| compound | symmetry | system | functional | remark | result | experimental value |
|---|---|---|---|---|---|---|
| As2STe2 | R-3m, no. 166 | - | rVV10 | - | calculated energy gap 0.42 eV | - |
| magnesium cyanamide (MgCN2) | R-3m, no. 166 | uniaxial strain ∥ [11-20]: -1.6% | DFT-HSE06 | - | V/N 10.8 Å³ per atom | - |
| Ge3SSe2Y6 | C2/m, no. 12 | +1.5% (001) biaxial strain | DFT (LDA) | - | V/N 23.1 Å³ per atom | - |
| In4Mo | Im-3m, no. 229 | - | MACE-MPA-0 (machine-learned potential) | - | V/N 25.6 Å³ per atom | - |
| Y3GaO6 | Cmc21 | at 8 GPa | SevenNet-l3i5 (machine-learned potential) | - | V/N 13.0 Å³ per atom | - |
| Cd3Mg3Se2Te4 | P3m1, no. 156 | -1% (0001) biaxial strain | DFT-PBEsol | doubtful | average high-frequency dielectric constant 6.774; polarization-averaged long-wavelength refractive index 2.603 | - |
| AsGa3InPSb2 | Pmm2, no. 25 | - | DFT-PBEsol | - | formation energy -0.16 eV/atom | - |
| NbRu2Ta2W | Cmmm, no. 65 | - | HSEsol | - | calculated energy gap 0.00 eV | - |
| Ba2InNi2 | R-3m, no. 166 | at p = 4 GPa | MGGAC | - | density of states within about 0.2 eV of the Fermi energy 1.048 states/eV per atom | - |
| Hf2VCN2 | Imm2 | on the lattice of Hf2TiCN2 | rMS-RPBEl | - | density of states within about 0.2 eV of the Fermi energy 0.484 states/eV per atom | - |
| TiNbB4 | Pmmm | 1 + 1 superlattice | r2SCAN+SOC | - | density of states within about 0.4 eV of the Fermi energy 0.242 states/eV per atom | - |
| FeSi2 | P4/mmm | - | DFT-PBEsol | - | minimum optical phonon frequency ω_min at the Γ point (imaginary modes negative) 229.7 cm^-1 | - |
| L12 Rh3Ti | - | - | DFT-HSE06 | - | V/N 13.7 Å³ per atom | volume 13.96 Å³/atom (diffraction) |
| GeSi7 | P-4m2, no. 115 | -4.5% [001] uniaxial strain, lateral dimensions fixed | r2SCAN+rVV10 | - | ΔE vs. the undeformed cell 21.53 meV/atom; tension-positive uniaxial stress -7.718 GPa | - |
| Ba2GeSn | Amm2, no. 38 | +1.5% (001) biaxial strain | DFT-PBEsol | without LO-TO splitting | highest-frequency Γ mode without LO–TO splitting 161 cm^-1 | - |
| AlB2-type ScB2 | P6/mmm | +1.6% biaxial strain in the (0001) plane | DFT-PBEsol | - | minimum optical phonon frequency ω_min at the Γ point (imaginary modes negative) 416.6 cm^-1 | - |
| triclinic copper tungstate | P-1, no. 2 | - | HISS | not the ground state | largest on-site spin moment 0.814 μ_B | ordered moment 0.67 μB (for Cu) |
| 2H-BaNiO3 | P63/mmc | -0.75% biaxial strain in the (10-10) plane | optB86b-vdW | - | ΔE vs. the undeformed cell 1.263 meV/atom; mean biaxial stress (tension positive) -1.694 GPa | - |
| HfPtS6Sn | P3m1, no. 156 | - | r2SCAN+D3(BJ) | - | formation energy -1.00 eV/atom | - |
| Be5STe4 | Imm2, no. 44 | - | PET-OMAD-S (machine-learned potential) | - | V/N 20.3 Å³ per atom | - |
| AgSTe2 | Cm, no. 8 | - | DFT-PBEsol | - | density of states within about 0.2 eV of the Fermi energy 0.389 states/eV per atom; ⟨v_F⟩ 5.097 10⁵ m/s; Hill-averaged shear modulus G_H 13.42 GPa; E_VRH 36.54 GPa; polarization-averaged intraband plasma energy 3.592 eV; ρ_0λ averaged over transport directions 22.95 10⁻¹⁶ Ω m² | - |
| AlCu3 | R-3m, no. 166 | - | DFT-r2SCAN | - | lattice parameter along the a axis 5.144 Å; c lattice constant 6.325 Å; density 7.481 g cm⁻³; mean nearest-neighbour distance 2.572 Å; avg. distance from Al to its 12 NNs 2.575 Å | - |
| Ge2Si2TiW | F222, no. 22 | - | DFT-r2SCAN | - | formation energy -0.22 eV/atom | - |
| Ca2SnGeCl8 | P-1 | - | DFT (LDA) | - | electron effective mass 0.71 m₀ | - |